Simulation summary

SnHfO3 [R-3, no. 148] | rev-vdW-DF2 | volume: 17 Å³ per atom
2H-tantalum disulphide | rVV10 | volume: 20 Å³ per atom; vs measured: volume = 19.18 Å³/atom (diffraction)
TiZrGeSi3 [C222] | PBE | volume: 16 Å³ per atom
alpha-GeSe [Pnma] | rev-vdW-DF2 | volume: 23 Å³ per atom; vs measured: volume = 22.57 Å³/atom (diffraction)
TaMnIrAl [F-43m, no. 216] | SevenNet-l3i5 (machine-learned potential) | volume: 14 Å³ per atom
ordered In0.5Al0.5As0.5Sb0.5 [Pmn2_1, no. 31] | PET-MAD-S 1.6+D3(BJ) (machine-learned potential) | volume: 28 Å³ per atom
MgGeO3 (magnesium metagermanate) [C2/m, no. 12] | MACE-MPA-0 (machine-learned potential) | volume: 10 Å³ per atom; vs measured: MgGeO3 (C2/c): volume = 10.88 Å³/atom (293 K, diffraction)
C40 chromium disilicide | PBE | volume: 12 Å³ per atom; vs measured: volume = 12.02 Å³/atom (diffraction)
InAl2As2Sb [Cm, no. 8] | PET-OMat-S+D3(BJ) (machine-learned potential) | volume: 26 Å³ per atom
TiSSe [P3m1] | PBE+D3(BJ) | volume: 19 Å³ per atom
BiRuO3 [R3c, no. 161] | PET-OMat-S (machine-learned potential) | volume: 12 Å³ per atom
β-germanium(II) telluride | PBEsol | volume: 26 Å³ per atom; vs measured: volume = 27.16 Å³/atom (diffraction)